Computed values

Formula  measured  Theory  B_0 [GPa]
beta-HfB₂O₅  bulk modulus = 223 GPa (single crystal, synchrotron single-crystal X-ray diffraction in a diamond anvil cell)  BLYP  209